{"compound": "Hf2TiC3", "space_group": "I4/mmm, tetragonal", "method": "DFT (PBEsol)", "atomic volume [Å^3/atom]": 11.6}
{"compound": "CaTiO3", "space_group": "P4mm, tetragonal", "experiment": "CaTiO3 (Pnma): volume = 11.18 Å³/atom (diffraction)", "method": "DFT (PBEsol)", "atomic volume [Å^3/atom]": 11.6}
{"compound": "HfSiCSn", "space_group": "P3m1, trigonal", "method": "DFT (PBE)", "formation energy [eV per atom]": 0.37}
{"compound": "Mg2CuGeO4", "space_group": "Cm, monoclinic", "system": "-0.75% [001] uniaxial strain", "method": "optB88-vdW", "D(E) averaged from about 0.2 eV below to about 0.2 eV above EF [states/eV per atom]": 0.302, "strain energy Es [meV atom⁻¹]": 0.249, "σ_uniaxial (tensile > 0) [GPa]": -0.812}
{"compound": "fluorite-type CoSi2", "space_group": "Fm-3m, cubic", "system": "+1.5% [110] uniaxial strain", "experiment": "unstrained CoSi2 (Fm-3m): volume = 12.87 Å³/atom (diffraction)", "method": "GFN1-xTB (tight binding)", "atomic volume [Å^3/atom]": 13.7}
{"compound": "Li2MnF6", "space_group": "P42/mnm, tetragonal", "system": "(001) biaxial strain, ε = -2.4%", "method": "DFT (PBEsol)", "maximum site-projected spin moment [μ_B]": 2.696, "strain energy Es [meV atom⁻¹]": 5.967, "half-trace of the in-plane stress tensor (compression negative) [GPa]": -3.277}
{"compound": "NiAs-type CrTe", "system": "(11-20) biaxial strain, ε = -2.4%", "experiment": "unstrained CrTe (B8_1 (NiAs type), P63/mmc): saturation moment per atom = 1.23 μB (given as 2S)", "method": "DFT-LDA", "net magnetization [Bohr magnetons per atom]": 1.70}
{"compound": "rutile SnO2", "space_group": "P42/mnm, tetragonal", "experiment": "shear modulus = 98 GPa (polycrystal, 293 K), Young's modulus = 230 GPa (typical, dense ceramic), C11 = 261.7 GPa (single crystal), C12 = 177.2 GPa (single crystal), C13 = 155.5 GPa (single crystal)", "method": "DFT (PBE)", "shear modulus (VRH average) [GPa]": 86.21, "Hill-averaged Young's modulus [GPa]": 222.2, "C11 [GPa]": 214.6, "C12 [GPa]": 143.7, "C13 [GPa]": 129.7}